First-principles data

| Compound | Symmetry | Case | measured | Functional | Remark | Highest Γ-point phonon frequency [1/cm] |
|---|---|---|---|---|---|---|
| molybdenum chromium carbide (MoCrC2) | P63/mmc | - | - | PET-OMat-S (machine-learned potential) | without LO-TO splitting | 747 |
| elemental silicon | Ia-3 | under biaxial strain of +3% in the (001) plane | unstrained Si (Fd-3m): highest zone-centre phonon = 520 cm⁻¹ (Raman scattering) | r2SCAN meta-GGA | without LO-TO splitting | 436 |
| Ag2PbAsI | P3m1 | under biaxial strain of +1.5% in the (0001) plane | - | MACE-MPA-0 (machine-learned potential) | without LO-TO splitting | 171 |
| Al4PAs3 | R3m | - | - | PET-OMAD-S (machine-learned potential) | without LO-TO splitting | 430 |
| intermetallic YAg | Pm-3m | - | - | WC | without LO-TO splitting | 132 |
| LaYB8C4 | I4/mmm | - | - | PET-OMat-S (machine-learned potential) | without LO-TO splitting | 1360 |
| lead scandium antimonate | Amm2 | - | - | DFT (PBEsol) | without LO-TO splitting | 713 |
| Sb2Te3 | R-3m | +1.5% uniaxial strain along [11-20], other dimensions held | unstrained Sb2Te3 (rhombohedral, R-3m): highest zone-centre phonon = 165 cm⁻¹ (Raman spectroscopy) | PET-OMAD-S+D3(BJ) (machine-learned potential) | without LO-TO splitting | 160 |